PbCdSSe in P3m1, +1% uniaxial strain along [11-20]
functional: GGA-PBEsol
remark: doubtful
CBM effective mass: 0.28 mₑ

orthorhombic KLaHf2O6 in Amm2
functional: HSE
calculated smallest valence-to-conduction band gap at the same k-point: 5.343 eV

rhombohedral Ti4NbN5 in R-3m, uniaxial [0001] strain of -1.6%
functional: WC
near-Fermi-level density of states (DOS, window half-width ≈ 0.2 eV): 0.428 states/eV per atom

hexagonal TaSiC2 in P63mc, P3m1-ordered, unlike-pair fraction 50%
functional: GGA-PBE
average volume per atom: 12.5 A^3/atom

cubic CoSi in Fm-3m
functional: r²SCAN
heat of formation: 0.32 eV/atom
observed: CoSi (P213): formation enthalpy -100 kJ/mol (298 K)

cubic BiCl3 in Pm-3m, -1% isotropic strain within the (001) plane
functional: PET-MAD-S 1.6 (machine-learned potential)
average volume per atom: 38.7 A^3/atom
observed: unstrained BiCl3 (Pna21): volume 27.58 Å³/atom (diffraction)

monoclinic Al2AsN in Cm, under biaxial strain of +1% in the (010) plane, other dimensions fixed
functional: optB88-vdW
near-Fermi-level density of states (DOS, window half-width ≈ 0.2 eV): 0.043 states/eV per atom

hexagonal AgCuGa2O4 in P-6m2
functional: MACE-MPA-0 (machine-learned potential)
Voigt–Reuss–Hill shear modulus: 52.51 GPa
Young's modulus (Voigt–Reuss–Hill average): 139.3 GPa
elastic modulus C11: 203.9 GPa
elastic modulus C12: 75.06 GPa
elastic modulus C13: 74.81 GPa
elastic modulus C33: 394.7 GPa

tetragonal NiFe in P4/nmm, +1% isotropic strain within the (110) plane
functional: vdW-DF
magnetic moment: 1.57 μB/atom
observed: unstrained Fe0.5Ni0.5 (alloy, Fm-3m): saturation moment per atom 1.65 μB (magnetisation)

Pb4SSeTe2 in Pmm2, -1.6% biaxial strain in the (001) plane
functional: GGA-PBE
remark: doubtful: the result may have an error that comes from the set-up or the analysis
CBM effective mass: 0.13 mₑ

trigonal HfSSe in P3m1, +4.5% shear deformation between [0001] and [1-100]
functional: PBE+D3(BJ)
min. optical phonon freq. at Γ (imag. as negative): 107.0 1/cm

anatase HfO2 in I41/amd
functional: B3LYP
calculated smallest valence-to-conduction band gap at the same k-point: 6.579 eV
observed: HfO2 (monoclinic, P21/c): smallest direct gap 5.61 eV (powder, 300 K, diffuse reflectance)